| formula | symmetry | system | theory | remark | result | experimental value |
|---|---|---|---|---|---|---|
| tetragonal intermetallic LaAg2Al2 | I4/mmm, tetragonal | indium-on-silver substitution (InAg), 25% In doping | r2SCAN+D3(BJ)-ATM+SOC | - | DOS near EF (about ±0.4 eV) 0.419 states/eV per atom | - |
| tetragonal scandium manganese iron boride (ScMnFeB2) | I-4m2, tetragonal | neutral manganese on the scandium site (MnSc), 25-atom simulation cell | DFT-PBEsol | - | DOS near EF (about ±0.4 eV) 0.610 states/eV per atom; degree of spin polarisation around EF 20.81 %; net spin magnetisation per cell 17 μB; largest single-site spin moment (m_max) 3.129 μB | - |
| Ti2V2GeSi | P4mm | Hf substituting for V, 1 in 8 | DFT (r2SCAN) | - | DOS near EF (about ±0.4 eV) 0.598 states/eV per atom | - |
| cubic intermetallic UAgCu4 | F-43m, cubic | - | DFT (r2SCAN) | not the ground state | DOS near EF (about ±0.4 eV) 0.959 states/eV per atom; degree of spin polarisation around EF 51.57 %; largest single-site spin moment (m_max) 2.137 μB | - |
| Ti2Ni3 | C2/m | - | optB86b-vdW | - | DOS near EF (about ±0.4 eV) 0.913 states/eV per atom | - |
| triclinic scandium zirconium oxide (Sc4ZrO) | P-1, triclinic | neutral zirconium self-interstitial (Zr(i)), 36-atom simulation cell | DFT (LDA) | - | DOS near EF (about ±0.4 eV) 1.119 states/eV per atom | - |
| tetragonal intermetallic CeRhIn5 | P4/mmm, tetragonal | - | vdW-DF2 | - | DOS near EF (about ±0.4 eV) 0.972 states/eV per atom; degree of spin polarisation around EF 39.49 %; largest single-site spin moment (m_max) 0.738 μB | ordered moment = 0.75 μB (for Ce) |
| hexagonal nickel silicide (Ni35Si) | P-6m2, hexagonal | - | DFT (r2SCAN) | - | DOS near EF (about ±0.4 eV) 1.381 states/eV per atom; degree of spin polarisation around EF -75.12 %; largest single-site spin moment (m_max) 0.702 μB | - |
| orthorhombic niobium carbide (Nb2C) | Pbcn, orthorhombic | - | HISS | - | DOS near EF (about ±0.4 eV) 0.298 states/eV per atom | - |
| Ce5Si3 | I4/mcm | - | DFT-PBEsol | - | DOS near EF (about ±0.4 eV) 3.272 states/eV per atom; degree of spin polarisation around EF 34.97 %; largest single-site spin moment (m_max) 0.571 μB | - |
| Sr5Pd2In | Fmmm | - | r2SCAN+SOC | - | DOS near EF (about ±0.4 eV) 0.507 states/eV per atom | - |
| HfZr2TiSi8 | Amm2 | Nb substituting for Zr, 1 in 8 | hybrid DFT (HSE06) | - | DOS near EF (about ±0.4 eV) 0.239 states/eV per atom | - |
| BaMgAgGe2 | I-4m2 | - | r2SCAN+D3(BJ) | - | DOS near EF (about ±0.4 eV) 0.258 states/eV per atom | - |
| Ru3CoAgAl5 | Cm | Ir substituting for Ru (next to 1 Ag, 7 Al, 2 Co and 4 Ru), 1 in 9 | DFT (r2SCAN) | - | DOS near EF (about ±0.4 eV) 0.352 states/eV per atom; degree of spin polarisation around EF -15.85 %; net spin magnetisation per cell 6.996 μB; largest single-site spin moment (m_max) 2.039 μB | - |
| cubic intermetallic CrIr3 | Pm-3m, cubic | - | r2SCAN+rVV10 | - | DOS near EF (about ±0.4 eV) 0.684 states/eV per atom; degree of spin polarisation around EF 36.56 %; largest single-site spin moment (m_max) 2.390 μB | - |
| ScTe2 | C2/m | Ti substituting for Sc, 1 in 10 | r2SCAN+SOC | - | DOS near EF (about ±0.4 eV) 0.275 states/eV per atom | - |
| orthorhombic scandium zinc silicide (Sc2Zn3Si) | Fmmm, orthorhombic | - | hybrid DFT (HSE06) | - | DOS near EF (about ±0.4 eV) 0.445 states/eV per atom | - |
| Co3Se4 | C2/m | - | SCAN | - | DOS near EF (about ±0.4 eV) 0.500 states/eV per atom; degree of spin polarisation around EF 11.88 %; largest single-site spin moment (m_max) 1.353 μB | - |
| monoclinic Cu4Te2S | P2_1/m, monoclinic | neutral interstitial nitrogen atom (N(i)), 28-atom simulation cell | r2SCAN+SOC | - | DOS near EF (about ±0.4 eV) 0.465 states/eV per atom | - |
| AlB2-type YSi2 | - | platinum-on-silicon substitution (PtSi), on 1 of 16 sublattice sites | hybrid DFT (HSE06) | - | DOS near EF (about ±0.4 eV) 0.370 states/eV per atom | - |
| Ti3ZnN | Pm-3m | neutral B interstitial, 35-atom cell | DFT (r2SCAN) | - | DOS near EF (about ±0.4 eV) 0.633 states/eV per atom | - |
| trigonal intermetallic Hf3FeCo2 | P-3m1, trigonal | neutral hafnium on the cobalt site (HfCo) (site 2 of 3), 36-atom simulation cell | r2SCAN+rVV10 | - | DOS near EF (about ±0.4 eV) 0.530 states/eV per atom; degree of spin polarisation around EF 39.55 %; net spin magnetisation per cell 13.75 μB; largest single-site spin moment (m_max) 1.323 μB | - |
| orthorhombic barium silver bismuth antimonide (Ba2Ag4Bi3Sb) | C222, orthorhombic | germanium-on-bismuth substitution (GeBi) (5-fold site), on 1 of 9 sublattice sites | DFT (r2SCAN) | - | DOS near EF (about ±0.4 eV) 0.363 states/eV per atom | - |
| GdCu2 | Fd-3m | - | DFT (r2SCAN) | - | DOS near EF (about ±0.4 eV) 0.728 states/eV per atom; degree of spin polarisation around EF 6.66 %; largest single-site spin moment (m_max) 6.982 μB | - |